Simulation summary

Calculations on Fe6Sn2N [I4/mmm] with r²SCAN yield a formation energy of 0.1 eV per atom. Calculations on β-GaO2H with HSE06 yield a formation energy of -1.6 eV per atom. When GaO2H (Pnma) is measured, the formation enthalpy is -705.1 kJ/mol (powder, from solubility measurements and heat-capacity entropy). With r²SCAN+rVV10, we obtain for ordered BaTe0.5Se0.5 [R-3m, rhombohedral] a formation energy of -2.2 eV per atom. Calculations on Zr5CN4 [R-3m, rhombohedral] with r²SCAN yield a formation energy of -1.8 eV per atom.